r2SCAN run on tetragonal V₃Cu₄ (I4/mmm) finished: largest local moment = 1.33 μ_B, net magnetization = 0.00 T, magnitude of the spin polarisation of the Fermi-level density of states = 0.00 %, energy gain of the FM state over the most stable alternative spin configuration = -51.2 meV per magnetic atom
r2SCAN run on orthorhombic Mn₅Al₂Si₃ (Cmmm) finished: largest local moment = 2.91 μ_B, net magnetization = 0.00 T, magnitude of the spin polarisation of the Fermi-level density of states = 0.00 %, energy gain of the FM state over the most stable alternative spin configuration = -38 meV per magnetic atom
r2SCAN run on tetragonal CrIr₂Ag (P4/mmm) finished: largest local moment = 3.13 μ_B, net magnetization = 0.15 T, magnitude of the spin polarisation of the Fermi-level density of states = 21 %, energy gain of the FM state over the most stable alternative spin configuration = -131 meV per magnetic atom
r2SCAN+U run on CrTiO4 (I41md) finished: largest local moment = 1.85 μ_B, net magnetization = 0.39 T, magnitude of the spin polarisation of the Fermi-level density of states = 100 %, energy gain of the FM state over the most stable alternative spin configuration = 24 meV per magnetic atom
r2SCANh run on orthorhombic LiMnO₂ finished: largest local moment = 3.23 μ_B, net magnetization = 0.00 T, energy gain of the FM state over the most stable alternative spin configuration = -104 meV per magnetic atom; vs measured: ordered moment 3.69 μB (for Mn, at 11 K, by neutron diffraction, on a powder)
r2SCAN run on hexagonal Co₆RhPt (P6̄m2) finished: largest local moment = 2.05 μ_B, net magnetization = 1.54 T, magnitude of the spin polarisation of the Fermi-level density of states = 66 %, energy gain of the FM state over the most stable alternative spin configuration = 81 meV per magnetic atom
r2SCAN run on rhombohedral ordered FeGe₀.₂Si₀.₈ (R3̄m) finished: largest local moment = 1.36 μ_B, net magnetization = 0.00 T, magnitude of the spin polarisation of the Fermi-level density of states = 0.00 %, energy gain of the FM state over the most stable alternative spin configuration = -24 meV per magnetic atom
r2SCAN+rVV10 run on NiCoMoS4 (I-42d) finished: largest local moment = 2.06 μ_B, net magnetization = 0.12 T, magnitude of the spin polarisation of the Fermi-level density of states = 8 %
r2SCAN+U run on monoclinic GaMo₂O₆ (Pc) finished: largest local moment = 1.07 μ_B, net magnetization = 0.00 T
r2SCAN+U run on Mn2WO5 (P21/c) finished: largest local moment = 4.18 μ_B, energy gain of the FM state over the most stable alternative spin configuration = -14 meV per magnetic atom
r2SCAN run on VSi3C4 (P-43m) finished: largest local moment = 0.78 μ_B, net magnetization = 0.13 T, magnitude of the spin polarisation of the Fermi-level density of states = 100 %, energy gain of the FM state over the most stable alternative spin configuration = 17 meV per magnetic atom
r2SCAN run on tetragonal Zr₂VSi (I4/mmm) finished: largest local moment = 0.35 μ_B, net magnetization = 0.00 T, magnitude of the spin polarisation of the Fermi-level density of states = 0.00 %, energy gain of the FM state over the most stable alternative spin configuration = -19 meV per magnetic atom
r2SCAN+U run on monoclinic Cu₂FeF₆ (P2₁/c) finished: largest local moment = 3.48 μ_B, net magnetization = 0.00 T, energy gain of the FM state over the most stable alternative spin configuration = -13 meV per magnetic atom
r2SCAN run on tetragonal CuCdO₂ (I4₁/a) (remark: the magnetic order is undecided) finished: largest local moment = 0.63 μ_B, net magnetization = 0.00 T, energy gain of the FM state over the most stable alternative spin configuration = 0.0 meV per magnetic atom
r2SCAN run on RbOsO4 (I41/amd) finished: largest local moment = 0.29 μ_B, net magnetization = 0.00 T, energy gain of the FM state over the most stable alternative spin configuration = -6.4 meV per magnetic atom
r2SCAN run on VMn (Pm-3m) finished: largest local moment = 2.62 μ_B, net magnetization = 0.10 T, magnitude of the spin polarisation of the Fermi-level density of states = 6 %
r2SCANh run on monoclinic CaCu₂O₃ (C2/c) finished: largest local moment = 0.66 μ_B, net magnetization = 0.00 T, energy gain of the FM state over the most stable alternative spin configuration = -41 meV per magnetic atom; vs measured: CaCu2O3 (orthorhombic pseudo-ladder, Pmmn): ordered moment 0.2 μB (single crystal, for Cu, neutron diffraction)
r2SCAN run on orthorhombic Hf₆CrMn₃Ga₂N₂ (Imma) (remark: the magnetic order is undecided) finished: largest local moment = 3.39 μ_B, net magnetization = 0.00 T, magnitude of the spin polarisation of the Fermi-level density of states = 0.00 %
r2SCAN run on tetragonal Ni₃Cu (I4/mmm) finished: largest local moment = 0.75 μ_B, net magnetization = 0.52 T, magnitude of the spin polarisation of the Fermi-level density of states = 63 %, energy gain of the FM state over the most stable alternative spin configuration = 55 meV per magnetic atom
r2SCAN+rVV10 run on LaTiAs2 (Pbcm) (remark: the magnetic order is undecided) finished: largest local moment = 0.22 μ_B, net magnetization = 0.00 T, magnitude of the spin polarisation of the Fermi-level density of states = 0.00 %, energy gain of the FM state over the most stable alternative spin configuration = -1 meV per magnetic atom
r2SCAN+rVV10 run on monoclinic VTeS (C2/m) (remark: the magnetic order is undecided) finished: largest local moment = 1.33 μ_B, net magnetization = 0.25 T, magnitude of the spin polarisation of the Fermi-level density of states = 53 %, energy gain of the FM state over the most stable alternative spin configuration = -1 meV per magnetic atom
r2SCAN+U run on monoclinic RbCrV₂O₇ (P2/c) (remark: the magnetic order is undecided) finished: largest local moment = 2.38 μ_B, net magnetization = 0.25 T, energy gain of the FM state over the most stable alternative spin configuration = 0.0 meV per magnetic atom
r2SCAN run on rhombohedral Ti₂FeN (R3̄m) finished: largest local moment = 2.48 μ_B, net magnetization = 0.00 T, magnitude of the spin polarisation of the Fermi-level density of states = 0.00 %, energy gain of the FM state over the most stable alternative spin configuration = -5 meV per magnetic atom
r2SCAN+U run on tetragonal CoIrO₃ (P4̄2₁m) finished: largest local moment = 2.44 μ_B, net magnetization = 0.00 T, magnitude of the spin polarisation of the Fermi-level density of states = 0.00 %, energy gain of the FM state over the most stable alternative spin configuration = -102 meV per magnetic atom